Experimentally, unstrained Ba2ZrTiO6 (alloy, Pm-3m) has a band gap of 3.3 eV (diffuse reflectance). PBEsol0 predicts that Ba2ZrTiO6 (P4/mmm) (+3% uniaxial strain along [001], other dimensions held) has a calculated band gap of 3.89 eV. GGA-PBEsol gives CuBSi (P63/mmc) (on the lattice of AuBSi) an electronic DOS in a window of about ±0.2 eV centered on the Fermi energy of 0.170 states/eV per atom. r2SCAN meta-GGA predicts that HgBe3S2Se2 (Pmm2) (-2% biaxial strain in the (010) plane) has a cell parameter a of 3.578 Å, a unit-cell parameter b of 3.737 Å, a lattice constant c of 10.70 Å, a crystallographic density D_x of 5.222 g/cm3, a mean distance to the closest neighbouring atom of 2.198 Å and a shortest Be–neighbor distance in the first coordination shell of 2.103 Å. PET-MAD-S 1.6 (machine-learned potential) predicts that MoSiC2 (P3m1) has an incompressibility of 214 GPa. SevenNet-0 (machine-learned potential) gives LiInSn2O6 (R3) (remark: without LO-TO splitting) an ω_max(Γ) of 596 cm-1. In the lab, NiSe (P63/mmc) shows a volume of 15.55 Å³/atom (diffraction). PET-OMat-S (machine-learned potential) gives sederholmite (NiSe) an average volume per atom of 15.4 A^3/atom. r2SCAN meta-GGA gives SnSiC2 (P63mc) (+1.5% shear strain between [1-100] and [0001]) (remark: doubtful) a conduction-band effective mass of 0.31 m_0. DFT-LDA gives LiNbS2 (P-6m2) (remark: doubtful: it includes the strain energy of another functional's geometry) an energy relative to the ordered P63/mmc structure of 285.8 meV per atom. PBE+U gives Li6CuVF12 (R-3) a net spin moment of 0.00 μB per atom. GGA-PBE predicts that CdV2P4O14 (P-1) has a net spin moment of 0.19 μB per atom. GGA-PBEsol predicts that MnFePtNi (P4mm) has an average volume per atom of 12.6 A^3/atom. PBEsol+D3(BJ) gives rock-salt LuBi (Fm-3m) an electronic DOS in a window of about ±0.2 eV centered on the Fermi energy of 0.152 states/eV per atom and an average electron speed at the Fermi level of 8.071 10⁵ m/s. GGA-PBE predicts that Sn3V3P8 (P-6) (at 1 GPa) has a net spin moment of 0.13 μB per atom. RPBE predicts that K2WBr3I3 (R3m) has a calculated band gap of 0.00 eV. GGA-PBE gives D023 ZrAl3 (I4/mmm) an electronic DOS in a window of about ±0.2 eV centered on the Fermi energy of 0.268 states/eV per atom. optB88-vdW predicts that ordered In0.25Ga0.75Se (Cm) (-1.6% biaxial strain in the (100) plane) has a calculated band gap of 0.99 eV.